Simulation summary

Compound; Symmetry; System; Functional; Remark; Result; lab value
SnSiO3; R-3; -; r2SCAN; -; "calculated widest gap near the Fermi level 2.556 eV; calculated gap between filled and empty levels 2.556 eV"; -
In2Ga3P5; C2, no. 5; neutral P self-interstitial, supercell of 30 atoms; r2SCANh; doubtful; calculated widest gap near the Fermi level 0.940 eV; "Ga0.6In0.4P (alloy, F-43m): band gap = 1.85 eV (approximate; 30-35 nm film made by In ion implantation of GaP(111) and annealing)"
Sc2TiO5; Cmc21; Ca substituting for Sc (site 1 of 2), 1 in 12; PBEsol; -; "calculated widest gap near the Fermi level 2.609 eV; calculated gap between filled and empty levels 0.664 eV"; -
RbLiZnSe2; I-4m2, no. 119; -; LDA; -; "calculated widest gap near the Fermi level 1.636 eV; calculated gap between filled and empty levels 1.636 eV"; -
Cd3HgTe4; P-4m2, no. 115; Se replacing Te (next to 2 Cd and 2 Hg), Se doping level: 25%; evGW0@r2SCAN; -; "calculated widest gap near the Fermi level 0.978 eV; calculated gap between filled and empty levels 0.978 eV"; Cd0.75Hg0.25Te (alloy, F-43m): optical gap = 1.03 eV (film, electrodeposited, annealed at 300 C, optical absorption)
AgSe2O5; P-1; -; sX-LDA; doubtful: the cells may be in different spin or electronic states, so their differences needn't come from the stated change; "calculated widest gap near the Fermi level 2.389 eV; calculated gap between filled and empty levels 0.000 eV"; -
2H delafossite silver aluminum oxide; -; -; HSE06; -; "calculated widest gap near the Fermi level 2.864 eV; calculated gap between filled and empty levels 2.864 eV"; AgAlO2 (β, cristobalite type): band gap = 2.95 eV
monoclinic barium orthotitanate; -; Lu replacing Ti, 1 out of 4; HSE06; -; "calculated widest gap near the Fermi level 2.715 eV; calculated gap between filled and empty levels 2.414 eV; net spin moment of the cell 1 μB; largest spin moment on one atom 0.580 μB"; -
Cs2Pt3S4; Fmmm, no. 69; neutral Pt-on-S antisite defect, supercell of 36 atoms; DD-PBE0; -; "calculated widest gap near the Fermi level 2.555 eV; calculated gap between filled and empty levels 2.555 eV"; -
HgZn5Se2Te4; P3; -; r2SCAN-L; -; "calculated widest gap near the Fermi level 0.814 eV; calculated gap between filled and empty levels 0.814 eV"; -
RbCaH3; Pm-3m; Sr substituting for Ca, 1 in 8; HSE06; -; "calculated widest gap near the Fermi level 4.317 eV; calculated gap between filled and empty levels 4.317 eV"; -
Cd4ZnSeTe4; I-4m2; Ga substituting for Cd (next to 4 Te), 1 in 20; LDA; -; "calculated widest gap near the Fermi level 0.324 eV; calculated gap between filled and empty levels 0.000 eV"; -
Mg2SnSiN4; P222_1, no. 17; neutral Sn vacancy, supercell of 32 atoms; HSE06; doubtful: two programs disagree under PBEsol; "calculated widest gap near the Fermi level 1.573 eV; net spin moment of the cell 4 μB"; -
Ge3N4; I41/amd; Ru substituting for Ge (6-fold site), 1 in 12; HSE06; -; "calculated widest gap near the Fermi level 1.995 eV; calculated gap between filled and empty levels 1.995 eV; net spin moment of the cell 2 μB; largest spin moment on one atom 1.575 μB"; -
wolframite-type scandium tantalate; -; Al replacing Sc, 1 out of 4; evGW0@r2SCAN; -; "calculated widest gap near the Fermi level 6.230 eV; calculated gap between filled and empty levels 6.230 eV"; -
CsBC4N4; C2/c, no. 15; -; HSE06; -; "calculated widest gap near the Fermi level 8.158 eV; calculated gap between filled and empty levels 8.158 eV"; -
Sc3Ga3Al2N8; P-4, no. 81; neutral Sc-on-Ga antisite defect (site 2 of 2), supercell of 32 atoms; HSE06; -; "calculated widest gap near the Fermi level 4.178 eV; calculated gap between filled and empty levels 4.178 eV"; -
tetragonal barium tungstate; -; -; WC; -; "calculated widest gap near the Fermi level 4.679 eV; calculated gap between filled and empty levels 4.679 eV"; -
CsRbHgTe; F-43m; neutral Hg vacancy, 32-atom cell; DD-RSH-CAM; -; "calculated widest gap near the Fermi level 2.879 eV; calculated gap between filled and empty levels 2.879 eV"; -
Sn2Ge7Si7; Pm, no. 6; Pb replacing Sn (next to 3 Ge and 1 Si), 1 out of 4; HISS; -; "calculated widest gap near the Fermi level 0.516 eV; calculated gap between filled and empty levels 0.516 eV"; -
In4GaAl3N8; Pm; -; r2SCAN+rVV10; -; "calculated widest gap near the Fermi level 1.312 eV; calculated gap between filled and empty levels 1.312 eV"; -
RbSbO2; C2/c, no. 15; neutral Sb vacancy, supercell of 32 atoms; HSE06; -; "calculated widest gap near the Fermi level 1.692 eV; calculated gap between filled and empty levels 1.692 eV; net spin moment of the cell 1 μB; largest spin moment on one atom 0.208 μB"; -
KCuSe; P63/mmc; Br substituting for Se, 1 in 8; HSE06; doubtful; calculated widest gap near the Fermi level 0.832 eV; -
2H-tin(IV) sulfide; -; -; LDA; -; "calculated widest gap near the Fermi level 1.240 eV; calculated gap between filled and empty levels 1.240 eV"; band gap = 2.28 eV (single crystal, p-type, halogen-free vapor transport, 5% excess sulfur)
δ-TaNO; -; -; HSE12s; -; "calculated widest gap near the Fermi level 2.782 eV; calculated gap between filled and empty levels 2.782 eV"; TaNO (P21/c): band gap = 2.5 eV
high-pressure clinoenstatite (MgSiO3); C2/c; Pb substituting for Si, 1 in 8; AK13; doubtful; calculated widest gap near the Fermi level 3.966 eV; undoped MgSiO3 (enstatite, Pbca): band gap = 8.8 eV (300 K, normal-incidence specular reflectance)
wolframite-type magnesium tungsten oxide; -; Bi replacing W, 1 out of 8; RS-DDH; -; "calculated widest gap near the Fermi level 2.913 eV; calculated gap between filled and empty levels 0.921 eV; net spin moment of the cell 1 μB; largest spin moment on one atom 0.395 μB"; MgWO4 (P2/c): optical gap = 4.17 eV (at an unstated temperature, by ultraviolet–visible spectroscopy, on a sample made by solid-state reaction)
Sn2Nb2O7; C2/m, no. 12; Ga replacing Sn, Ga doping level: 25%; GW (G0W0@HSE06); -; "calculated widest gap near the Fermi level 2.032 eV; calculated gap between filled and empty levels 2.032 eV"; undoped Sn2Nb2O7 (pyrochlore, Fd-3m): band gap = 2.4 eV
Cu2InGaO4; P-3m1, no. 164; neutral O vacancy (next to 1 Cu and 3 Ga), supercell of 32 atoms; HSE06; -; "calculated widest gap near the Fermi level 1.713 eV; calculated gap between filled and empty levels 1.713 eV"; -
Ba3SrFe2O9; P-3m1, no. 164; neutral Fe vacancy, supercell of 45 atoms; HSE06; not the ground state; "calculated widest gap near the Fermi level 0.710 eV; calculated gap between filled and empty levels 0.353 eV; net spin moment of the cell 20 μB; largest spin moment on one atom 2.788 μB"; -
calcium iodide; R-3m, no. 166; neutral Ca self-interstitial, supercell of 36 atoms; rVV10; -; "calculated widest gap near the Fermi level 3.107 eV; calculated gap between filled and empty levels 0.000 eV"; undoped CaI2 (P-3m1): band gap = 6.0 eV
juangodoyite Na2CuC2O6; P2_1/c, no. 14; Hg replacing Na, 1 out of 8; r2SCAN; -; "calculated widest gap near the Fermi level 2.439 eV; calculated gap between filled and empty levels 0.000 eV"; -